Calculated properties

* NiCr2O4 (Fd-3m): vdW-DF3-opt2 cell parameter a 8.250 angstrom [experimental value: a = 8.328 Å]
* fluorite-type titanium hydride: r2SCAN+rVV10 formation energy from the elements -0.56 eV per atom [experimental value: formation enthalpy = -130.3 kJ/mol (reaction calorimetry with H2 gas at 323 K)]
* Ga4SnSe7 (Pc): r2SCAN+rVV10, corrected for spin-orbit coupling formation energy from the elements -0.66 eV per atom
* perovskite rubidium cobalt fluoride: MS2 cell parameter a 4.118 angstrom [experimental value: a = 4.141 Å (cubic perovskite, 298 K)]
* zinc-blende beryllium sulfide (F-43m): GGA-PBEsol cell parameter a 4.838 angstrom [experimental value: a = 4.865 Å (sphalerite, 298 K)]
* Ag2MoI4O14 (C2/c), r²SCAN-relaxed geometry: PBE0 calculated E_g^dir 4.09 eV
* stannite copper cobalt tin sulfide: MS2 (remark: in its own antiferromagnetic order) magnetic moment 0.00 Bohr magnetons per atom
* LBO (lithium triborate): revPBE+D3 formation energy from the elements -2.34 eV per atom [experimental value: formation enthalpy = -2335.9 kJ/mol, or -2.69 eV/atom (orthorhombic, 298 K)]
* spinel ZnGa2O4 (Fd-3m): HSE06 hybrid DFT (remark: of the electrons alone, at long wavelengths) real part of the refractive index 1.91, Δn 0.000 [experimental value: refractive index = 1.948 (spinel, single crystal, at 600 nm, ellipsometry)]
* rutile-type ruthenium dioxide: vdW-DF3-opt2 (remark: without LO-TO splitting) top zone-centre optical mode 705 cm⁻¹ [experimental value: highest zone-centre phonon = 716 cm⁻¹ (rutile, single crystal, B2g, highest of Raman-active modes only, Raman scattering)]
* Nb4AlC3 (P63/mmc): optB88-vdW K_0 215 GPa
* K3SmAs2S8 (C2/c): r2SCAN-L cell parameter a 10.420 angstrom, length of lattice vector b 18.955 angstrom, lattice constant c 8.848 angstrom, angle between the a and c axes 116.86 °
* B1 rubidium fluoride: HSE06+D3 formation energy from the elements -2.87 eV per atom [experimental value: formation enthalpy = -131.8 kcal/mol (298 K)]
* zinc-blende ZnSe: r2SCAN0 calculated energy gap 3.41 eV [experimental value: band gap = 2.8 eV (bulk)]
* neodymium ditelluride (P4/nmm): RPBE cell parameter a 4.564 angstrom, lattice constant c 9.246 angstrom [experimental value: a = 4.377, c = 9.06 Å (Cu2Sb type)]
* ZrSnS3 (Pnma): GGA-PBEsol highest Γ-point phonon frequency including LO-TO splitting 332 cm⁻¹